Calculated properties

Within DFT (r2SCAN), Sc3Ir4Zn in P4/mmm, no. 123 is found to have a bulk modulus of 190 GPa.
Within DFT (r2SCAN), YSc2S4 in C2/m, no. 12 is found to have a bulk modulus of 67 GPa.
Ag7ZnCr8Hf8S32 in Fmm2, no. 42 was studied in DFT (r2SCAN), where its bulk modulus equals 77 GPa.
Within r2SCAN+rVV10, CaHgPb in P63mc is found to have a bulk modulus of 47 GPa.
Within r2SCAN+rVV10, ε-iron monosilicide is found to have a bulk modulus of 203 GPa. Experimentally, it has a bulk modulus of 168.9 GPa (ultrasonic interferometry with synchrotron X-rays).
Within r2SCAN+rVV10, YRu2CP in Cmcm is found to have a bulk modulus of 209 GPa.
AgHg8Cd23Te32 in P-42m, no. 111 was studied in r2SCAN+rVV10, where its bulk modulus equals 43 GPa.
Cu2HgGeSe2S2 in C2, no. 5 was studied in r2SCAN+rVV10, where its bulk modulus equals 73 GPa.
Within r2SCAN+U, UMoO5 in Pcca, no. 54 is found to have a bulk modulus of 164 GPa.
KNF5 in P-1 was studied in DFT (r2SCAN), where its bulk modulus equals 8 GPa.
SrCuF4 in I4/mcm, no. 140 was studied in r2SCAN+U, where its bulk modulus equals 75 GPa.
Ti6O in P-31m was studied in r2SCAN+rVV10, where its bulk modulus equals 144 GPa.
Within DFT (r2SCAN), MgHf3N4 in Pm-3m, no. 221 is found to have a bulk modulus of 259 GPa.
Within r2SCAN+rVV10, AgGa5O8 in F-43m, no. 216 is found to have a bulk modulus of 185 GPa.
Ti4MoC4 in I4/m was studied in DFT-PBEsol, where its bulk modulus equals 236 GPa.
Within DFT (r2SCAN), Ba2In2Sb3 in C2/m, no. 12 is found to have a bulk modulus of 31 GPa.
Within DFT (r2SCAN), Ba3Zn5In2O11 in F-43m is found to have a bulk modulus of 113 GPa.
Within r2SCAN+rVV10, Sr2La2O5 in Cmce, no. 64 is found to have a bulk modulus of 114 GPa.
Within r2SCAN+rVV10, Sc2MgHf in Pmm2 is found to have a bulk modulus of 63 GPa.
LiGe3P3 in Pmc21 was studied in DFT (r2SCAN), where its bulk modulus equals 38 GPa.
Pd4Au3Pb in I4/mmm, no. 139 was studied in DFT (r2SCAN), where its bulk modulus equals 150 GPa.
Within DFT (r2SCAN), Ba8Ta7TcO16N8 in P4mm, no. 99 is found to have a bulk modulus of 131 GPa.
Within DFT (r2SCAN), La10Sn4O3 in I4/mmm, no. 139 is found to have a bulk modulus of 68 GPa.
pyrochlore Hg2Ru2O7 was studied in DFT (r2SCAN), where its bulk modulus equals 182 GPa.